In6 Ir1 (P4/mmm), biaxial ε∥ = +1.5%, (110) plane / r²SCAN / volume: 24.3 Å³ per atom
Co1 Ga1 Mn2 (F4̄3m) / SevenNet-l3i5 (machine-learned potential) / volume: 12.5 Å³ per atom
CsBe4P3 (P4/mmm), +1% uniaxial strain along [100] / r²SCAN / volume: 17.2 Å³ per atom
Ag1 Ga1 Hf1 (P6̄m2) / rev-vdW-DF2 / volume: 18.1 Å³ per atom
cinnabar-type cadmium telluride, biaxial ε∥ = +2.4%, (101̄0) plane / Stillinger-Weber (force field) / volume: 33.1 Å³ per atom; vs lab value: unstrained CdTe (F-43m): volume 34.01 Å³/atom (diffraction)
Rb2LaBiTeS3 (Pm) / HSE / volume: 32.5 Å³ per atom
Li1 O2 Rh1 (R3m) / GGA-PBEsol / volume: 9.8 Å³ per atom
Hf1 Pd1 (P4/nmm) / GGA-PBEsol / volume: 17.7 Å³ per atom
Ag1 Al4 Ni2 Ru1 (P4/mmm) / SevenNet-0 (machine-learned potential) / volume: 13.4 Å³ per atom
Sc3Se2S (Cmcm) / GGA-PBEsol / volume: 19.0 Å³ per atom
Cu1 K2 Rb1 Se2 (I4/mmm) / PET-MAD-S 1.6 (machine-learned potential) / volume: 37.3 Å³ per atom
Mg4 S1 Se3 (Pmmm) / SevenNet-0 (machine-learned potential) / volume: 20.2 Å³ per atom
Bi1 Ga3 In1 P3 (R3m) / GGA-PBEsol / volume: 23.7 Å³ per atom
Al3 Ni1 Rh2 (P4/mmm) / mBEEF / volume: 12.6 Å³ per atom
Cd1 Li1 Nb1 Pt1 (F4̄3m) / LDA / volume: 15.3 Å³ per atom
L12 Cu3Al (Pm-3m) / LDA+SOC / volume: 11.6 Å³ per atom
Nb2 Pt1 (P4/nmm) / HSE / volume: 17.0 Å³ per atom
AlBP2 (P-4m2), -0.5% biaxial strain in the (001) plane / MS2 / volume: 15.6 Å³ per atom
La1 Pt1 Sn3 (I4mm) / HSE / volume: 25.6 Å³ per atom
PbO (Imm2), -0.8% biaxial strain in the (001) plane / MACE-MPA-0 (machine-learned potential) / volume: 22.3 Å³ per atom; vs lab value: unstrained PbO (P4/nmm): volume 19.88 Å³/atom (300 K, diffraction)
Cu3Co (Pmmm) / r2SCAN-L / volume: 11.6 Å³ per atom
4H-Ge (P63/mmc) / LDA / volume: 22.3 Å³ per atom; vs lab value: Ge (Fd-3m): volume 22.64 Å³/atom (298 K, diffraction)
Ca2Cu4SeS3 (Cm) / HSE / volume: 18.1 Å³ per atom
Si3 Sr2 Zn1 (Cm) / PET-OMat-S (machine-learned potential) / volume: 22.9 Å³ per atom